crystal & symmetry & system & functional & refractive index at 589 nm including excitonic effects & lab value \\
\hline
LuYO3 & R32 & - & HSE06+BSE & 2.058 & - \\
strontium gallate & C2 & - & HSE06+BSE & 1.848 & - \\
GaPO4 & Cmcm & on the lattice of GaVO4 & HSE06+BSE & 1.825 & unstrained GaPO4 (cristobalite type): refractive index 1.56 (at 589 nm) \\
SrAcAlO4 & I4mm & - & HSE06+BSE & 2.085 & - \\
2H-carborundum & - & [1-100]–[0001] shear strain: +4.5% & HSE06+BSE & 2.701 & unstrained SiC (2H, P63mc): refractive index 2.6686 (at 500 nm) \\
magnesium ditantalate & Imm2 & - & HSE06+BSE & 2.342 & MgTa2O6 (P42/mnm): refractive index 2.18 (along c, direct focusing in a polarizing microscope) \\
cadmium hafnate & R-3 & - & HSE06+BSE & 2.218 & - \\
LaBiAl2O6 & Imm2 & -1.5% uniaxial strain along [100] & HSE06+BSE & 2.353 & - \\